Calculations on V2PtNi3 (P4/mmm) with DFT (r2SCAN) (remark: without LO-TO splitting) yield a highest optical phonon frequency at Γ of 288 cm-1.
Calculations on Au4Ge (P4/nbm) with hybrid DFT (HSE06) yield a calculated bandgap of 0.0 eV.
With MS1, we obtain for intermetallic Mn5Au3 (P4/mmm) (remark: not the ground state) a net magnetization of 2.4 Bohr magnetons per atom.
Calculations on the lanthanum manganese germanide LaMnGe (Pmmn) (spin-parallel state) with HISS yield a calculated bandgap of 0.0 eV.
Calculations on the hafnium zirconium tin sulfide Hf2ZrSn2S10 (P-3m1) (keeping the Hf2ZrSn2Se10 lattice) with HSE06+D3(BJ) yield a calculated bandgap of 2.0 eV.
With PET-OMat-S (machine-learned potential), we obtain for Fe3Pt4In (Pmmm) an E_f of -0.3 eV atom⁻¹.
With PET-MAD-S 1.6 (machine-learned potential), we obtain for Sc2In2P3F3 (C2) an E_f of -1.9 eV atom⁻¹.
Calculations on the manganese bismuth phosphide Mn6Bi2P (P-62m) (FM state) with DFT (r2SCAN) (remark: doubtful: it relaxed to a cell whose proportions differ from the given one's by over 8%) yield a calculated bandgap of 0.0 eV.
Calculations on intermetallic FeRh2Al (P4/mmm) with WC yield a calculated bandgap of 0.0 eV.
With r2SCAN+rVV10, we obtain for K2CdSiTe4 (Fmm2) (+2.25% biaxial (010) strain at constant perpendicular cell length) a m_h* (harmonic average over directions) of 0.636 mₑ, a ΔE vs. the undeformed cell of 5.549 meV/atom and a direction-averaged in-plane stress σ_ip (positive for tension) of 1.162 GPa.
Calculations on intermetallic Ti3MoAl2 (P4/mmm) (external pressure of 8 GPa) with WC yield a volume per atom of 15 Å^3/atom.
Calculations on CaIrO3-type Al2O3 (Cmcm) with GW (G0W0@r2SCAN) yield a calculated bandgap of 7.5 eV. Experiment gives Al2O3 (phase not stated) a band gap of 8.8 eV (direct).
Calculations on Lu2Fe2O3Se2 (I4/mmm) with MACE-MPA-0 (machine-learned potential) yield an arithmetic mean of the Voigt and Reuss shear moduli of 47.41 GPa, a Hill-averaged Young's modulus of 117.3 GPa, an elastic stiffness constant C11 of 190.8 GPa, an elastic stiffness constant C12 of 59.60 GPa, an elastic stiffness constant C13 of 39.62 GPa and an elastic stiffness constant C33 of 79.45 GPa.
Calculations on C2F3N (P21/c) (at 1.5 GPa) with r2SCAN+D3(BJ) yield a ρ of 2.079 g/cm^3, an average nearest-neighbor distance of 1.268 Å and an average distance from the F site to its first coordination shell of 1.329 Å.
Calculations on Sn4HgSe2Te3 (R3m) with AM05 yield a density of states within about 0.2 eV of the Fermi energy of 0.091 states/eV per atom.
With hybrid DFT (HSE06), we obtain for Bi2Te3 (Fdd2) (+2% biaxial strain in the (100) plane, other dimensions held) a calculated smallest direct gap of 0.876 eV. In the lab, unstrained Bi2Te3 (R-3m) shows a smallest direct gap of 0.18 eV.
With r2SCAN+SOC, we obtain for MgCoFe2B (P4/mmm) a density of states within about 0.2 eV of the Fermi energy of 0.937 states/eV per atom, a max. atomic spin moment m_s of 2.540 μ_B and a maximum magnitude of the site-projected orbital moment of 0.104 μ_B.
With DFT (r2SCAN), we obtain for the strontium palladium selenide SrPdSe (I4_1md) a calculated bandgap of 0.2 eV.
With DFT-PBEsol, we obtain for Sn6GeSi5 (P3m1) (-0.75% biaxial strain in the (11-20) plane) a volume per atom of 27 Å^3/atom.
With HSE12s, we obtain for B20 MnGe ([001] axis strained uniaxially by +1.5%) a calculated bandgap of 0.0 eV. Experiment gives unstrained MnGe (P213) a band gap of 0 eV (a metal, no gap).
With DFT-PBEsol, we obtain for CaAgAuSiTe3Se (P1) an E_f of -0.4 eV atom⁻¹.
With DFT (LDA), we obtain for the titanium indium aluminum oxide TiIn2AlO6 (R3) ((0001) in-plane biaxial strain of -2%) a net magnetization of 0.1 Bohr magnetons per atom.
With hybrid DFT (HSE06), we obtain for MoCoSi (P4/nmm) a bulk modulus B of 267 GPa.
With DFT (r2SCAN), we obtain for SrBa2YTe4 (P2/m) a density of states within about 0.2 eV of the Fermi energy of 0.308 states/eV per atom, an arithmetic mean of the Voigt and Reuss shear moduli of 22.78 GPa, a Hill-averaged Young's modulus of 57.20 GPa, a Poisson's ratio (Hill) of 0.255, a longitudinal acoustic velocity (polycrystalline average) of 3.622 km/s and a polycrystalline transverse sound velocity of 2.076 km/s.